{"compound": "WTe9O30", "space_group": "R-3", "system": "temperature: 300", "method": "Boltzmann equation in the hybrid HSE06", "mean lattice thermal conductivity in HSE06 at 300 K [W/(m K)]": 34.1, "lattice thermal conductivity in its worst direction at 300 K by the Boltzmann equation in HSE06 [W/(m K)]": 29.51, "ratio of the best direction's lattice thermal conductivity to the worst's at 300 K by the Boltzmann equation in HSE06": 1.46, "mean width of the phonons, as a share of their frequency, at 300 K by the Boltzmann equation in HSE06 [%]": 0.80}
{"compound": "pyrochlore Ir2Ca2O7", "method": "r²SCAN, with independent particles", "film's extinction coefficient k at 248 nm": 1.08, "film's refractive index n at 248 nm": 1.77}
{"compound": "PdPb", "space_group": "P63/mmc", "method": "DFT-r2SCAN", "bulk modulus [GPa]": 93}
{"compound": "ordoñezite (zinc antimonate)", "method": "AMSET (r²SCAN's bands fitted to HSE06's, with spin-orbit coupling)", "mobility of electrons at 300 K by AMSET [cm²/(V s)]": 230, "peak power factor with electrons at 300 K by AMSET [μW/(cm K²)]": 3.6, "Seebeck coefficient with 10¹⁹ electrons per cm³ at 300 K by AMSET [μV/K]": -117, "peak figure of merit with electrons at 300 K for an assumed lattice": 0.09, "mobility of electrons at 300 K by AMSET along the second-best axis [cm²/(V s)]": 214, "rate at which polar phonons scatter electrons in the pure crystal at 300 K [per ps]": 27.3, "measured": "electron mobility 30 cm²/(V s) (single crystal, 5e+17 carriers per cm³, 295 K, Hall mobility, Hall effect and resistivity in a PPMS)"}
{"compound": "BiAsO3", "space_group": "P21/c", "method": "DD-RSH-CAM with spin-orbit coupling", "calculated excess of the least direct gap over the band gap by DD-RSH-CAM [eV]": 0.08}
{"compound": "W3O8", "space_group": "Cmmm", "method": "r²SCAN+U", "magnetic moment [μB/atom]": 0.0}
{"compound": "CdAu2P8", "space_group": "P21/c", "method": "DFT-r2SCAN", "volume [Å³/atom]": 20}
{"compound": "PdBa6Te3", "space_group": "P-3m1", "method": "r²SCAN+rVV10", "largest atomic moment [μB]": 0.08, "magnetisation [T]": 0.00, "size of the spin polarisation at Fermi level [%]": 0.00, "lead of parallel spins over the best other order [meV per magnetic atom]": -22}
{"compound": "Sn4As", "space_group": "R-3m", "method": "DFT-r2SCAN", "bulk modulus [GPa]": 52}
{"compound": "BiAuSr2", "space_group": "Fm-3m", "system": "temperature: 600, bands: hse06, carriers: electrons, doping: 19", "method": "strained cells' stresses (r²SCAN+rVV10)", "longitudinal modulus, as AMSET was given it [GPa]": 71}
{"compound": "Mo2WS6", "space_group": "Cmcm", "method": "HSE06+D3", "calculated band gap [eV]": 1.3}
{"compound": "ThHO", "space_group": "F-43m", "method": "DFT-r2SCAN", "formation energy [eV/atom]": -2.2}
{"compound": "Ga2TeSe", "space_group": "R3m", "method": "vdW-DF3-opt2", "volume [Å³/atom]": 28}
{"compound": "GeSb3Se6", "space_group": "R3", "method": "vdW-DF3-opt2", "density [g/cm³]": 5.43, "energy above competing phases [meV/atom]": 118, "states at Fermi level [per eV per atom]": 0.45}
{"compound": "WTiMg3N5", "space_group": "Cm", "method": "DFT-r2SCAN", "magnetic moment [μB/atom]": 0.0}
{"compound": "LuSe2", "space_group": "P21/c", "method": "vdW-DF-cx", "density [g/cm³]": 8.56, "energy above competing phases [meV/atom]": 15, "states at Fermi level [per eV per atom]": 0.07}
{"compound": "Os2Pa", "space_group": "P63/mmc", "method": "DFT-r2SCAN", "formation energy [eV/atom]": -0.3}
{"compound": "AgRb3", "space_group": "P-3", "method": "DFT-r2SCAN", "magnetic moment [μB/atom]": 0.0}
{"compound": "scandium aluminate (ScAlO3)", "space_group": "P63cm", "system": "(10-10) slab", "method": "DFT-r2SCAN", "surface energy [J/m2]": 1.5}
{"compound": "BaPb3Fe2Nb2O12", "space_group": "P42nm", "method": "r²SCAN+U", "formation energy [eV/atom]": -2.3}
{"compound": "Ni2Pr", "space_group": "Fd-3m", "method": "DFT-r2SCAN", "formation energy [eV/atom]": -0.2}
{"compound": "Si3O6I", "space_group": "C2/m", "system": "gap: G0W0, wavelength: 589, thickness: 500", "method": "DFT-r2SCAN", "calculated Kane energy of the transition across the least direct gap [eV]": 0.05}
{"compound": "Cd2Se3S", "space_group": "P21", "method": "DFT-HSE06", "calculated band gap [eV]": 1.6}
{"compound": "VNbBa2O6", "space_group": "I4/mmm", "method": "r²SCAN+U", "formation energy [eV/atom]": -3.2}
{"compound": "tetragonal rutile tin dioxide", "method": "DFT-r2SCAN", "density [g/cm³]": 6.90, "energy above competing phases [meV/atom]": -514, "cohesive energy [eV/atom]": 4.85, "measured": "density 7 g/cm³ (cassiterite, synthetic), cohesive energy 4.76 eV per atom (heats of formation)"}
{"compound": "copper(I) vanadate (Cu3VO4)", "space_group": "Cm", "method": "r²SCAN+U", "formation energy [eV/atom]": -1.3}
{"compound": "BaSbF5", "space_group": "Pbcm", "method": "r²SCAN+rVV10", "shear modulus [GPa]": 19, "Young's modulus [GPa]": 48}
{"compound": "ReLaN2", "space_group": "I-42d", "method": "DFT-r2SCAN", "density [g/cm³]": 10.07, "energy above competing phases [meV/atom]": 515, "cohesive energy [eV/atom]": 5.81, "states at Fermi level [per eV per atom]": 0.58}
{"compound": "BeCu2SiSe4", "space_group": "I-42m", "method": "DFT-r2SCAN", "lattice thermal conductivity in its best direction at 300 K by the Boltzmann equation in r2SCAN [W/(m K)]": 8.59}
{"compound": "zinc tantalate (ZnTa2O6)", "space_group": "R3", "method": "r²SCANh", "formation energy [eV/atom]": -2.8}
{"compound": "akimotoite (magnesium metasilicate)", "system": "(0001) slab", "method": "DFT-r2SCAN", "ionization potential [eV]": 5.2}
{"compound": "HgKSbTe3", "space_group": "Pmn21", "method": "DFT-r2SCAN", "formation energy [eV/atom]": -0.5}